r²SCAN-L gives cubic K3TlF4 in Pm-3m a volume of 19.6 Å³/atom.
OFR2 gives trigonal In2Al4P3Sb3 in P3m1 (remark: doubtful: it includes the strain energy of another functional's geometry) an energy of formation of -0.29 eV/atom.
DFT (PBEsol) predicts that Ba2La2O2Se3 in C2/m has a static permittivity of 16.0.
PBEsol0 gives cubic potassium tantalate (uniaxially strained by +2.4% along [001]) a calculated smallest direct gap of 4.795 eV. In the lab, unstrained KTaO3 (Pm-3m) shows a smallest direct gap of 4.35 eV (single crystal, spectroscopic ellipsometry).
PET-OMat-S (machine-learned potential) gives hexagonal HfZrNbN3 in P6_3mc a shear modulus (Hill average) of 143.5 GPa, a Young's modulus (Hill average) of 364.2 GPa, an elastic constant C11 of 480.8 GPa, an elastic constant C12 of 157.1 GPa, an elastic constant C13 of 148.4 GPa and an elastic constant C33 of 493.9 GPa.
r2SCAN meta-GGA predicts that Ga4N3Sb in Pm has a mean distance from the Ga site to its first shell of neighbours of 2.004 Å.
r2SCAN meta-GGA gives Sc2C3N6 in C2/m a calculated smallest direct gap of 2.425 eV.
PET-OMAD-S (machine-learned potential) gives CsZn4BiAs2 in P4/mmm (at 0.5 GPa) a volume of 24.0 Å³/atom.
HISS predicts that RuRh3Al4 in P4/mmm (on the lattice of RuCo3Al4) (remark: without LO-TO splitting) has a top optical phonon of 515 cm-1.
HSE06 hybrid DFT predicts that tetragonal NiCu2 in I4/mmm (uniaxially strained by -2.4% along [110]) has a volume of 11.3 Å³/atom.
DFT (PBEsol) predicts that monoclinic PbCd4TeSe4 in Cm has a mean electron mass of 0.35 m_e.
r2SCAN meta-GGA predicts that rhombohedral In4AlAs5 in R3m has a lowest optical phonon at the zone centre (negative if imaginary) of 33.79 cm⁻¹, a mean lattice thermal conductivity at 300 K of 17.47 W/(m K), a lattice thermal conductivity across the c axis at 300 K of 19.74 W/(m K) and a mean lattice thermal conductivity at 300 K with a single isotope of each element of 17.49 W/(m K).